MACE-MPA-0 (machine-learned potential) predicts that ordered In0.5Sc0.5N in P4/mmm has a bulk modulus of 181 GPa.
PET-OMat-S (machine-learned potential) gives AlN3Sc2 in I4/mmm an elastic constant C44 of 173.7 GPa, a Poisson's ratio (Hill average) of 0.192, a longitudinal speed of sound in a polycrystal of 9.878 km/s, a transverse speed of sound in a polycrystal of 6.096 km/s and an elastic Debye temperature of 909.4 K.
DFT-PBEsol predicts that CaPb2Sb2 in P-3m1 has a bulk modulus of 38 GPa.
DFT (LDA) gives Ta4NiAl11 in C222 (+1% biaxial strain in the (001) plane) a lattice constant a of 5.375 Å, a lattice constant b of 8.568 Å, a lattice constant c of 10.62 Å, a density of 7.325 g/cm³, a mean distance to the nearest neighbour of 2.623 Å and a shortest distance from Al to its first shell of neighbours of 2.534 Å.
DFT-PBE gives ZrTiO4 in P-4m2 (remark: doubtful: it includes the strain energy of another functional's geometry) a formation energy of -3.1 eV per atom. Experiment gives ZrTiO4 (alloy, Pbcn) a formation enthalpy of -2024 kJ/mol, or -3.496 eV/atom (298.15 K, oxide-melt solution calorimetry).
DFT-PBE predicts that F3LiMn in Pccn has a lattice constant a of 5.003 Å, a lattice constant b of 8.838 Å, a lattice constant c of 10.71 Å, a density of 3.335 g/cm³, a mean distance to the nearest neighbour of 1.977 Å and a shortest distance from Mn to another atom of 2.106 Å.
DFT-PBE gives an isolated sheet of AuCl an ionization energy of 5.8 eV.
WC predicts that an isolated sheet of C (+0.8% equibiaxial in-plane strain) has an energy relative to the unstrained cell of 3.276 meV/atom and a mean in-plane stress, positive in tension of 3.294 N/m.
PET-OMAD-S (machine-learned potential) gives fluorite-type Al2Cu a longitudinal speed of sound in a polycrystal of 6.406 km/s, a transverse speed of sound in a polycrystal of 3.592 km/s and an elastic Debye temperature of 475.6 K. Experiment gives Al2Cu (I4/mcm) a Debye temperature of 402 K (single crystal, from elastic constants, pulse-echo-overlap elastic constants at 4.2 K).
PET-OMat-S (machine-learned potential) predicts that body-centered tetragonal Ga has a volume of 19 Å³ per atom. In the lab, Ga (Cmcm) shows a volume of 18.68 Å³/atom (257 K, diffraction).
DFT-PBE gives Hf3O8W in Cmmm (remark: doubtful) a density of states within about 0.4 eV of the Fermi level of 0.518 states/eV per atom.
optB88-vdW predicts that Ge2SeCTe5 in P3m1 (remark: doubtful: it includes the strain energy of another functional's geometry) has a formation energy of 0.5 eV per atom.
DFT-PBE predicts that normal spinel Al2MgO4 ((001) plane strained biaxially by -0.5%) has a theoretical smallest direct gap of 5.418 eV.
DFT-r2SCAN gives ReTe2 in Pa-3 (remark: doubtful) a density of states within about 0.4 eV of the Fermi level of 0.989 states/eV per atom.
DFT (LDA) gives IrZr2 in I4/mcm a density of states within about 0.2 eV of the Fermi level of 1.106 states/eV per atom.
DFT-PBE gives AlO3Sc in R3m a theoretical smallest direct gap of 4.494 eV.
MACE-MPA-0 (machine-learned potential) predicts that MoS6Sr2Ti in I4/m has a volume of 22 Å³ per atom.
HSE06@PBE gives Hf3N8Si3 in Imm2 (pressure: 16 GPa) a theoretical band gap of 2.9 eV.
DFT-PBE gives SiGe2N4 in P21/m an electron effective mass of 0.33 electron masses.
DFT-r2SCAN gives Cu3Au-type HfRh3 a volume of 15 Å³ per atom. Measurements on HfRh3 (Pm-3m) find a volume of 14.96 Å³/atom (diffraction).
DFT-PBEsol predicts that lithiophilite (LiMnO4P) (-1.5% strain applied along the [001] axis) (remark: not the ground state) has a theoretical band gap of 1.9 eV.
DFT (LDA) predicts that an isolated sheet of ordered GeS0.5Se0.5 has an electron affinity of 3.5 eV.
DFT-PBE predicts that orthorhombic O3SnSr in Pnma (+2% uniaxial deformation along [010], cell otherwise fixed) has an electron effective mass of 0.41 electron masses.
DFT-PBEsol gives AlLa2O6Sc in I4/m (+1% strain applied along the [100] axis) a lattice constant c of 7.834 Å, a density of 6.214 g/cm³, a mean distance to the nearest neighbour of 2.030 Å, a shortest distance from O to its first shell of neighbours of 1.878 Å, a longest distance from O to its first shell of neighbours of 2.079 Å and a mean transverse strain of -0.240 %.
DFT-PBE gives SrCu2Ga in R-3m (+1% uniaxial strain along [0001], other dimensions held) a density of states within about 0.2 eV of the Fermi level of 0.478 states/eV per atom and a mean Fermi velocity of 6.345 10⁵ m/s.
SevenNet-0 (machine-learned potential) predicts that Y2CoNiO6 in P4mm (remark: without LO-TO splitting) has a highest zone-center phonon of 590 cm⁻¹.
DFT-PBEsol predicts that BiSb in Fm-3m (remark: doubtful) has a density of states within about 0.2 eV of the Fermi level of 0.167 states/eV per atom.
DFT-PBE predicts that CGeSi8Sn6 in Cm (+1.6% strain applied along the [001] axis) has a density of states within about 0.4 eV of the Fermi level of 0.210 states/eV per atom, an energy relative to the unstrained cell of 0.966 meV/atom and a uniaxial stress, positive in tension of 0.890 GPa.
rigid-ion Morse (force field) gives MgNiO6Ti2 in R3 ((0001) plane strained biaxially by -1%) an energy relative to the unstrained cell of 2.703 meV/atom and a mean in-plane stress, positive in tension of -4.183 GPa.
DFT-HSE06 predicts that BiCuOSe in P4/nmm (pressure: 5 GPa) has a theoretical band gap of 1.2 eV. Experimentally, BiCuOSe (ZrSiCuAs type, P4/nmm) at ambient pressure has a band gap of 0.8 eV (indirect).
DFT-PBEsol gives EuPbSeTe in R3m a formation energy of -1.1 eV per atom.
DFT-PBE gives AsGaInSb in Pmm2 a density of 5.302 g/cm³, a mean distance to the nearest neighbour of 2.627 Å, a lattice constant a of 4.361 Å, a lattice constant b of 4.396 Å, a lattice constant c of 6.228 Å and a mean distance from the Sb site to its 4 nearest neighbours of 2.750 Å.